Computed values

Crystal  Space group  Functional  Quasiparticle band gap from QSGW including vertex corrections [eV]  Eg^dir (QSGW + vertex) [eV]  experiment
SrZn₂P₂  P-3m1, #164  QSGW with the vertex  1.77  2.07  band gap 1.7 eV (powder, diffuse reflectance), smallest direct gap 1.89 eV (powder, diffuse reflectance)
γ-PdCl2  P21/c  QSGW with the vertex  2.56  2.93  -
CaMg2N2  P-3m1  QSGW with the vertex  3.92  3.92  band gap 3.2 eV (trigonal P-3m1, powder, 300 K, diffuse reflectance)